DFT results

Crystal, Space group, Case, Functional, Remark, Result, expt.
CdPdAu6, No. 139, -, PBEsol, -, formation energy -0.1 eV/atom, -
epsilon-InSe, -, +1.6% [0001] uniaxial strain, HSE06+D3, without LO-TO splitting, highest zone-center phonon frequency 230 cm-1, unstrained InSe (P-6m2): highest zone-centre phonon = 226 cm⁻¹ (Raman scattering)
Be2Cl3I, No. 8, -, r²SCAN+D3(BJ), -, volume 26 Å³/atom, -
Mg2LaZn2, No. 139, (110)-plane biaxial strain: -2%, PBEsol, -, lowest optical phonon at the zone centre (negative if imaginary) 93.72 cm⁻¹, -
Pd3MoSe5, R3, -, HSE06, -, computed band gap 0.0 eV, -
FeS, No. 194, -, r²SCAN, doubtful, mean Fermi velocity 2.750 10⁵ m/s, -
Hf2Ru, P-3m1, -, PBEsol, -, lattice constant a 4.675 Å; lattice constant c 5.650 Å; density 14.23 g/cm³; mean distance to the nearest neighbour 2.771 Å, -
BaFe2C2, No. 139, (001)-plane biaxial strain: -3%, HSE06, -, lowest optical phonon at the zone centre (negative if imaginary) 92.96 cm⁻¹, -